Computed values

Crystal  Space group  System  observed  Functional  Remark  Result
Bi$_{2}$S$_{2}$Se  R$\bar{3}$m, No. 166  -  -  PET-OMat-S+D3(BJ) (machine-learned potential)  -  Voigt–Reuss–Hill shear modulus 19.05 GPa; E$_{Hill}$ 48.90 GPa; elastic modulus C$_{11}$ 80.82 GPa; elastic modulus C$_{12}$ 28.43 GPa; elastic modulus C$_{13}$ 22.59 GPa; elastic modulus C$_{33}$ 45.46 GPa
Y2ScZn6Al6  Fmmm  -  -  HISS  -  DOS near E$_{F}$ (about ±0.4 eV) 0.205 states/eV per atom
CaRuN3  Cmcm  -  -  DFT-PBEsol  -  DOS near E$_{F}$ (about ±0.2 eV) 0.444 states/eV per atom
U2TlSe6  Immm  -  volume = 26.97 Å³/atom (100 K, diffraction)  DFT (r2SCAN)  -  cell volume per atom 27.8 Å3/atom
ordered Sn$_{0.5}$Ge$_{0.5}$  Pmma, No. 51  -  -  MS2  -  DOS near E$_{F}$ (about ±0.4 eV) 0.096 states/eV per atom
PtCo$_{2}$CuAl$_{4}$  R$\bar{3}$m, No. 166  -  -  hybrid DFT (HSE06)  doubtful: it includes the strain energy of another functional's geometry  formation energy from the elements -0.52 eV/atom
ordered Sn$_{0.75}$Si$_{0.25}$SSe  P2/m, No. 10  +0.75% biaxial strain parallel to (100)  -  rev-vdW-DF2  -  hole effective mass (harmonic mean over directions) 0.826 mₑ; strain energy 1.096 meV atom⁻¹; average in-plane stress (σ$_{xx}$ + σ$_{yy}$)/2 (tensile > 0) 1.014 GPa
TiNb6In  Amm2  -  -  SCAN+rVV10  -  DOS near E$_{F}$ (about ±0.2 eV) 0.913 states/eV per atom